Calculated properties

formula  space group  case  theory  remark  result  experiment
n-butane (C4H10)  -  biaxial ε_∥ = -1.2%, (001) plane  r²SCAN+D3(BJ)  doubtful  hole mass (harmonic mean over directions) 3.227 m_e  -
TiTa2Nb6  P-31m  -  DFT (PBEsol)  -  density of states within about 0.2 eV of the Fermi level 1.353 states/eV per atom  -
orthorhombic ZrCaO3  -  biaxial ε_∥ = +0.8%, (010) plane  rigid-ion Morse (force field)  -  volume 13.1 Å³ per atom  unstrained ZrCaO3 (Pnma): volume 12.87 Å³/atom (diffraction)
rutile VO2  -  up-down-up-down spin configuration  DFT (LDA)  -  net moment 0.00 μB per atom  -
C9H5N  P-1, No. 2  under 0.5 GPa  HSE06+D3(BJ)  doubtful: the cell isn't fully relaxed  mean electron mass 1.90 electron masses  -
CaLaCuSSe2  Cmcm  -  PET-MAD-S 1.6 (machine-learned potential)  -  volume 24.0 Å³ per atom  -
Al5P2As3  I-4m2  -  PET-MAD-S 1.6 (machine-learned potential)  -  volume 21.9 Å³ per atom  -
Pd4Pt2Cu2Co  Imm2, No. 44  -  PBEsol+DMFT  -  largest lasting moment of a d shell in the paramagnet 1.778 μB; largest instantaneous moment of a d shell 1.964 μB  -